{"compound": "MoSeTe", "space_group": "P-6m2, no. 187", "system": "+0.5% biaxial strain in the (0001) plane", "method": "PBE+D3(BJ)", "volume [Å³ per atom]": 21.9}
{"compound": "α-SnO", "method": "DFT (LDA)", "density of electronic states g(E) within roughly 0.2 eV on either side of the Fermi level [states/eV per atom]": 0.058}
{"compound": "CoPd", "space_group": "R-3m, no. 166", "system": "-1% uniaxial strain along [0001]", "measured": "unstrained CoPd (phase not stated): ordered moment = 2 μB (for Co, neutron diffraction)", "method": "RPBE", "density of electronic states g(E) within roughly 0.2 eV on either side of the Fermi level [states/eV per atom]": 1.081, "Fermi velocity averaged over the Fermi surface [10⁵ m/s]": 3.543, "spin polarization near the Fermi level [%]": -75.41, "highest spin moment of any atom [μ_B]": 1.901}
{"compound": "AuZnAl", "space_group": "F-43m, no. 216", "method": "SevenNet-l3i5 (machine-learned potential)", "longitudinal acoustic velocity (polycrystalline average) [km/s]": 3.372, "polycrystalline transverse sound velocity [km/s]": 0.995, "θD^el [K]": 126.8}
{"compound": "orthorhombic CrB", "system": "+1.6% biaxial strain in the (001) plane", "method": "SevenNet-l3i5 (machine-learned potential)", "strain energy per atom [meV per atom]": 6.168, "average in-plane stress (σxx + σyy)/2 (tensile > 0) [GPa]": 7.270}
{"compound": "V₂O₅", "system": "two-dimensional crystal", "method": "DFT-PBE", "calculated minimum direct energy gap [eV]": 2.342}
{"compound": "Fe₃Ir₂Co₃Ga₂", "space_group": "P4mm, no. 99", "method": "MACE-MPA-0 (machine-learned potential)", "wavenumber of the lowest-lying optical phonon at the Brillouin zone centre (negative if imaginary) [cm-1]": 67.66}
{"compound": "antifluorite Mg₂Sn", "space_group": "Fm-3m, no. 225", "measured": "volume = 25.80 Å³/atom (diffraction)", "method": "PET-OMAD-S (machine-learned potential)", "volume [Å³ per atom]": 25.5}
{"compound": "Na₂PtC₂", "space_group": "P-3m1, no. 164", "method": "MACE-MPA-0 (machine-learned potential)", "ΔHf [eV/atom]": -0.12}
{"compound": "Zr₂TiGeO₈", "space_group": "Cm, no. 8", "system": "-3.6% biaxial strain in the (010) plane", "method": "DFT (r2SCAN)", "volume [Å³ per atom]": 12.6}
{"compound": "ordered Sn₀.₇₅Ge₀.₂₅O", "space_group": "Cm, no. 8", "system": "at 1 GPa", "method": "rVV10", "volume [Å³ per atom]": 17.2}
{"compound": "half-Heusler TaFeSb", "system": "+3% uniaxial strain along [110]", "method": "DFT-PBE", "remark": "without LO-TO splitting", "highest phonon wavenumber at q = 0 (without LO–TO splitting) [cm-1]": 270}
{"compound": "BaCaW₂O₈", "space_group": "I-4, no. 82", "method": "DFT-PBE", "remark": "doubtful", "electron band mass [mₑ]": 2.20}
{"compound": "PdS₂", "space_group": "P-3m1, no. 164", "system": "at 3 GPa", "measured": "PdS2 (Pbca) at ambient pressure: volume = 18.99 Å³/atom (diffraction)", "method": "PET-MAD-S 1.6 (machine-learned potential)", "volume [Å³ per atom]": 17.1}
{"compound": "Hf₂TiVN₄", "space_group": "Cmmm, no. 65", "system": "-1% biaxial strain in the (001) plane", "method": "DFT (LDA)", "density of electronic states g(E) within roughly 0.2 eV on either side of the Fermi level [states/eV per atom]": 0.469, "spin polarization near the Fermi level [%]": -0.31, "highest spin moment of any atom [μ_B]": 0.724}
{"compound": "Al2PAs", "space_group": "R3m", "system": "+3% uniaxial strain along [0001], other dimensions held", "method": "r2SCAN+D4", "electron band mass [mₑ]": 0.32}
{"compound": "Ti₇C₃N₄", "space_group": "I4mm, no. 107", "system": "at 3 GPa", "method": "DFT-PBEsol", "volume [Å³ per atom]": 9.5}
{"compound": "ordered Si₀.₅Ge₀.₂₅Sn₀.₂₅", "space_group": "Pm, no. 6", "system": "+4.5% biaxial strain in the (010) plane", "method": "PET-MAD-S 1.6 (machine-learned potential)", "strain energy per atom [meV per atom]": 40.11, "average in-plane stress (σxx + σyy)/2 (tensile > 0) [GPa]": 5.546}
{"compound": "ZrSiC₂", "space_group": "P3m1, no. 156", "system": "P3m1 order with 25% unlike pairs", "method": "DFT-PBE", "volume [Å³ per atom]": 13.4}
{"compound": "ScIn₂Sb₂As", "space_group": "P-6m2, no. 187", "method": "TPSS", "remark": "doubtful", "density of electronic states g(E) within roughly 0.2 eV on either side of the Fermi level [states/eV per atom]": 0.071}
{"compound": "ZrTiO4", "space_group": "I-4m2", "measured": "ZrTiO4 (alloy, Pbcn): band gap = 3.65 eV (diffuse reflectance at room temperature)", "method": "PBE0", "calculated minimum direct energy gap [eV]": 4.814}
{"compound": "H₄NF", "space_group": "P6₃mc, no. 186", "system": "-0.5% biaxial strain in the (0001) plane", "measured": "unstrained H4NF (hexagonal, P63mc): density = 1.009 g/cm³; unstrained H4NF (wurtzite, P63mc): a = 4.439, c = 7.163 Å (X-ray diffraction)", "method": "DFT (LDA)", "a-axis length [Å]": 4.320, "c [Å]": 7.085, "ρ [g/cc]": 1.074, "mean nearest-neighbor separation [Å]": 1.147, "d_min(H–first shell) [Å]": 1.059, "maximum first-shell bond length around hydrogen [Å]": 1.059}
{"compound": "Ba₃ZrSn₂O₉", "space_group": "Cmmm, no. 65", "method": "LDA+U", "volume [Å³ per atom]": 14.0}
{"compound": "Cd₃B₂Pb₃C₂", "space_group": "P-6m2, no. 187", "method": "PET-OMAD-S (machine-learned potential)", "G_VRH [GPa]": 23.33, "modulus of elasticity (Hill average) [GPa]": 63.08, "second-order elastic constant C11 [GPa]": 103.6, "second-order elastic constant C12 [GPa]": 59.18, "second-order elastic constant C13 [GPa]": 52.01, "second-order elastic constant C33 [GPa]": 105.9}